| crystal | symmetry | system | functional | remark | result | lab value |
|---|---|---|---|---|---|---|
| La$_4$Mn$_2$FeCoSn$_4$ | I$\bar{4}$2m | - | PBE | - | density of states within about 0.4 eV of the Fermi energy 1.132 states/eV per atom; spin polarisation in the vicinity of the Fermi level -29.30 %; max. atomic spin moment m$_s$ 3.468 μB | - |
| InAlO$_3$ (1 0 0) surface | C2/m | slab thickness = 18.9 Å | PBE+D3(BJ) | - | calculated minimum direct band gap 2.681 eV | - |
| EuAu$_5$ | P6/mmm | - | MACE-MPA-0 (machine-learned potential) | - | heat of formation -0.43 eV atom⁻¹ | - |
| Cu$_2$NI (1 0 0) surface | C2 | slab thickness = 4.7 Å | PBEsol | - | average nearest-neighbor distance 1.925 Å; film thickness t from the outermost nuclear positions 4.736 Å; minimum nearest-neighbour distance 1.761 Å | - |
| PdSn (1 0 0) surface | Pnma | slab thickness = 12.3 Å | PBEsol | - | work function 4.45 eV | - |
| TiZrTe4 | P2/m | sheet, 2 layers | LDA | doubtful: the k-mesh, or the interpolation on it, may be too coarse | density of states within about 0.2 eV of the Fermi energy 0.337 states/eV per atom | - |
| TiNbRu$_2$ (1 1 0) surface | Fm$\bar{3}$m | slab thickness = 4.4 Å | r²SCAN | - | average nearest-neighbor distance 2.550 Å; film thickness t from the outermost nuclear positions 2.189 Å; minimum nearest-neighbour distance 2.546 Å | - |
| FeB-type hafnium monosilicide | - | - | PET-OMat-S (machine-learned potential) | - | V/N 17.2 A^3/atom | volume 16.97 Å³/atom (diffraction) |
| Tl2WCl6 | Fm-3m | neutral W vacancy, 36-atom cell | PBE | doubtful | density of states within about 0.4 eV of the Fermi energy 0.326 states/eV per atom | - |
| Ti$_2$VC$_3$ | Immm | - | PBEsol | - | V/N 9.5 A^3/atom | - |
| kyanite (Al$_2$SiO$_5$) | P$\bar{1}$ | Ge$_\text{Al}$ (site 3 of 4), substituted fraction x = 1/8 | PBEsol+D3 | - | calculated largest spacing between adjacent energy levels near the Fermi level 2.838 eV; calculated highest occupied to lowest unoccupied eigenvalue gap 0.000 eV | undoped Al2SiO5 (kyanite, P-1): band gap 9.4 eV (300 K, normal-incidence specular reflectance) |
| RhCd$_2$ | P4/mmm | neutral Rh$_\text{Cd}$, 24-atom simulation cell, -0.8% equibiaxial strain parallel to (001) | PBEsol | - | density of states within about 0.4 eV of the Fermi energy 0.510 states/eV per atom | - |
| CaC$_2$ (calcium carbide) | I4/mmm | neutral V$_\text{C}$, supercell size: 48 atoms | PBEsol | doubtful: the moment doesn't fit the electron count, so bands are partly filled on this k-mesh | net spin magnetic moment per cell 2.148 μB; max. atomic spin moment m$_s$ 1.446 μB | - |
| Li$_2$Ga$_2$S$_3$O | Pc | - | SevenNet-0 (machine-learned potential) | - | bulk modulus K 39 GPa | - |
| SnGeSi | P$\bar{3}$m1 | Ga$_\text{Si}$, substituted fraction x = 1/8 | PBE | doubtful: it includes the strain energy of another functional's geometry | substitution energy E$_{sub}$ -0.22 eV | - |
| TaWS$_2$Se$_2$ | P$\bar{6}$m2 | neutral Li$_\text{i}$, supercell size: 24 atoms | vdW-DF-C09 | - | density of states within about 0.4 eV of the Fermi energy 0.319 states/eV per atom | - |
| NiCu$_5$ (1 0 0) surface | C2/m | slab thickness = 8.2 Å | r²SCAN | - | average nearest-neighbor distance 2.478 Å; film thickness t from the outermost nuclear positions 6.162 Å; minimum nearest-neighbour distance 2.457 Å | - |
| MnP-type platinum monogermanide | - | - | PBEsol | - | density of states within about 0.4 eV of the Fermi energy 0.268 states/eV per atom | - |
| 4H-silver (0001) surface | - | slab thickness = 12.1 Å | PBE | - | density of states within about 0.2 eV of the Fermi energy 0.290 states/eV per atom | - |
| PdTeSe | C2/m | - | PBE | - | V/N 22.8 A^3/atom | - |
| β-Ga2O3 | C2/m | (100) surface, 6.1 Å film | HSE06@PBE | - | E$_{vac}$ − E$_{CBM}$ 4.72 eV | electron affinity 4 eV (single crystal, (100) face, photoemission spectroscopy) |
| BaSrHfTiO6 | Pmm2 | - | r²SCAN | doubtful | orientationally averaged effective hole mass (harmonic average) 1.288 mₑ | - |
| Ta$_2$NbN$_3$ | P$\bar{6}$ | - | r²SCAN | doubtful | density of states within about 0.4 eV of the Fermi energy 0.108 states/eV per atom | - |
| In$_2$Ga$_3$AlSbAs$_5$ | Cm | - | PET-OMat-S (machine-learned potential) | - | bulk modulus K 52 GPa | - |